First-principles data

Calculations on tetragonal F6 Nb1 V1 in I4/mmm with r²SCAN+U+rVV10 yield a calculated density of 3.28 g/cc and an E_hull (compound itself excluded from the hull) of 21 meV atom⁻¹. Calculations on LiTaN2 in I41/amd with DFT (PBE) yield a V/N of 10.2 A^3/atom. With r²SCAN+rVV10, we obtain for orthorhombic Na1 Pb1 Sb1 Te3 in Pmn21 a ΔHf of -0.51 eV per atom. With hybrid DFT (HSE06), we obtain for orthorhombic I2 Te2 Zn3 in Fmm2 a calculated electronic band gap of 2.51 eV. With DFT (PBE), we obtain for La4Rh7B4 in Cm a ΔHf of -0.56 eV per atom. With DFT (r2SCAN), we obtain for hexagonal Au2 Ba1 in P6/mmm a V/N of 28.4 A^3/atom. As measured, it has a volume of 27.44 Å³/atom (diffraction). Calculations on orthorhombic Fe1 Ga2 in Fmmm with DFT (r2SCAN) yield a calculated density of 6.70 g/cc, a cohesive energy Ec of 3.44 eV per atom and an electronic density of states at the Fermi level N(EF) of 0.385 per eV per atom. With DFT (r2SCAN), we obtain for orthorhombic F7 Rb3 Zr1 in Fmm2 a magnetization M of 0.00 μB per atom. Calculations on trigonal Li1 Pt2 Se3 in P-3m1 with vdW-DF-cx yield a magnetization M of 0.00 μB per atom. With hybrid DFT (HSE06), we obtain for Cs2AgP in Cmcm a calculated electronic band gap of 1.61 eV. Calculations on LiSmB4O8 in P21212 with r²SCAN+rVV10 yield a calculated density of 3.79 g/cc and an E_hull (compound itself excluded from the hull) of 82 meV atom⁻¹. With DFT (r2SCAN), we obtain for Li11Pd2Pt3 in Pm-3m a ΔHf of -0.40 eV per atom. Calculations on CsRuCl6 in R-3m with DFT (r2SCAN) yield a calculated direct band gap of 0.74 eV. With DFT (r2SCAN), we obtain for orthorhombic Al1 O6 Os1 Sr2 in Cmmm a calculated electronic band gap of 1.10 eV. With r²SCAN+rVV10, we obtain for triclinic Ag2 C4 Hg1 N4 in P1 a V/N of 16.9 A^3/atom. With DFT (PBE), we obtain for monoclinic O4 Pb2 Si1 in P21 a ΔHf of -1.84 eV per atom. As measured, O4 Pb2 Si1 (α) has a formation enthalpy of -1369 kJ/mol (298 K).